DFT results

When unstrained La2Ti2O7 (monoclinic perovskite, P21) is measured, the band gap is 3.8 eV.
Q: What does LAK give for lanthanum dititanate [Cmc2$_{1}$] (+1.5% shear strain between [001] and [100])?
A: The theoretical band gap is 3.51 eV.

Q: What does DFT-PBEsol give for TiCrCo$_{2}$Sb$_{2}$ [R3m] (+0.5% uniaxial strain along [11-20])?
A: The theoretical band gap is 0.00 eV.

Measurements on unstrained MgGeO3 (Pbca) find an optical gap of 5.68 eV (polycrystal, 295 K, diffuse reflectance).
Task: estimate the HSE06@PBE result for magnesium metagermanate [C2/m] (-3% biaxial strain in the (001) plane).
Answer: theoretical band gap 4.74 eV

Task: estimate the GLLB-SC result for Mg$_{3}$PSb [P3m1] (at 6 GPa).
Answer: theoretical band gap 1.51 eV

Task: estimate the HSE06@PBE result for an atomically thin sheet of Sn$_{5}$S$_{9}$Se.
Answer: theoretical band gap 1.93 eV

Experiment gives unstrained CdSnO3 (Pnma) a band gap of 3.0 eV (powder).
Q: What does PBE0@PBE give for cadmium metastannate [R32] (+3% biaxial strain in the (11-20) plane, other dimensions held)?
A: The theoretical band gap is 2.31 eV.

Task: estimate the vdW-DF-cx result for SrCa2MgSi2 [Pmn21] (remark: doubtful: the gap is so narrow that the bands may be crossed or inverted).
Answer: theoretical band gap 0.02 eV

Task: estimate the PBE+D3(BJ) result for Al$_{2}$AsSb [P$\bar{4}$m2] (-1% uniaxial strain along [110]).
Answer: theoretical band gap 0.68 eV

Task: estimate the DFT-HSE06 result for Y$_{2}$Sc$_{2}$InGa$_{2}$N$_{7}$ [Imm2].
Answer: theoretical band gap 2.16 eV

Measurements on BaTiO3 (perovskite, P4mm) find a band gap of 3.3 eV (approximate).
Task: estimate the GW (G₀W₀@PBE) result for BaTiO3 [Amm2].
Answer: theoretical band gap 3.72 eV

Q: What does GW (G₀W₀@LDA) give for InScN2 [P3m1] (on the lattice of InAlN2)?
A: The theoretical band gap is 2.85 eV.

Task: estimate the DFT (LDA) result for Co4HfZrSi4 [P4/mmm] (+3.6% uniaxial strain along [110]).
Answer: theoretical band gap 0.00 eV

Task: estimate the SCAN result for Fe4MgPb [P-6m2] (at 10 GPa).
Answer: theoretical band gap 0.00 eV

Task: estimate the GFN1-xTB (tight binding) result for TaMo$_{3}$S$_{6}$Se$_{2}$ [Imm2] (-1% uniaxial strain along [100]).
Answer: theoretical band gap 0.00 eV

Q: What does TPSS give for HfNbAlC [P-3m1] (-1.5% uniaxial strain along [0001])?
A: The theoretical band gap is 0.00 eV.

Q: What does GFN1-xTB (tight binding) give for an atomically thin sheet of MoSSe (+1.2% biaxial strain in its plane)?
A: The theoretical band gap is 1.11 eV.

Q: What does r²SCAN+D3(BJ) give for ruthenium tetroxide [C2/c] (at 6 GPa)?
A: The theoretical band gap is 2.27 eV.

Experimentally, BaSe (NaCl type, Fm-3m) at ambient pressure has a band gap of 3.42 eV (single crystal, 2 K, indirect, X conduction band to Gamma valence band).
Q: What does PW91 give for rocksalt barium selenide (at 2 GPa)?
A: The theoretical band gap is 2.26 eV.

As measured, MgGeN2 (Pna21) has a band gap of 4.28 eV (film, optical transmittance).
Task: estimate the HSE06@PBE result for magnesium germanium nitride [P3m1] (at 12 GPa).
Answer: theoretical band gap 1.94 eV

Q: What does DFT-PBE give for Zn$_{5}$Se$_{4}$Te [I$\bar{4}$m2]?
A: The theoretical band gap is 0.91 eV.

Q: What does vdW-DF-cx give for LaY$_{4}$N$_{5}$ [R$\bar{3}$m] (+2% biaxial strain in the (0001) plane, other dimensions held)?
A: The theoretical band gap is 0.20 eV.

Experiment gives unstrained Ga0.75In0.25Sb (alloy, F-43m) a band gap of 0.5 eV (polycrystal, 300 K, electrical and optical).
Q: What does DFT-PBE give for InGa$_{3}$Sb$_{4}$ [Pmm2] (+3.6% shear strain between [001] and [100])?
A: The theoretical band gap is 0.00 eV.

Task: estimate the HSE06@PBE result for KInP2S7 [C2] (-2.25% biaxial strain in the (001) plane).
Answer: theoretical band gap 2.95 eV

Q: What does r²SCAN+rVV10 give for Nb$_{2}$W$_{2}$Mo$_{3}$ [R3m] (at 5 GPa)?
A: The theoretical band gap is 0.00 eV.

Task: estimate the DFT (LDA) result for NiRu$_{3}$Si$_{8}$ [Pm$\bar{3}$m].
Answer: theoretical band gap 0.00 eV

Task: estimate the DFT (LDA) result for WMo3Te8 [Pmm2] (+4.5% shear strain between [010] and [001]).
Answer: theoretical band gap 0.58 eV

Task: estimate the DFT-PBE result for SiSn [Cm] (+1% biaxial strain in the (001) plane).
Answer: theoretical band gap 0.00 eV

Q: What does DFT-HSE06 give for RbLiS2 [P3m1]?
A: The theoretical band gap is 2.47 eV.

As measured, unstrained GaN (zincblende, F-43m) has a band gap of 3.23 eV (298 K).
Q: What does DFT-PBEsol give for zincblende gallium nitride [F$\bar{4}$3m] (-2.4% biaxial strain in the (110) plane)?
A: The theoretical band gap is 1.80 eV.

Q: What does SCAN give for TlGa$_{3}$AlAs$_{5}$ [R3m]?
A: The theoretical band gap is 0.00 eV.

Task: estimate the DFT-PBE result for HfZr$_{2}$Ta$_{3}$N$_{6}$ [Pmm2] (+1% biaxial strain in the (010) plane, other dimensions held).
Answer: theoretical band gap 0.00 eV

Task: estimate the r²SCAN+rVV10 result for MnSbS$_{3}$ [R$\bar{3}$] (-2.4% biaxial strain in the (0001) plane, other dimensions held).
Answer: theoretical band gap 0.43 eV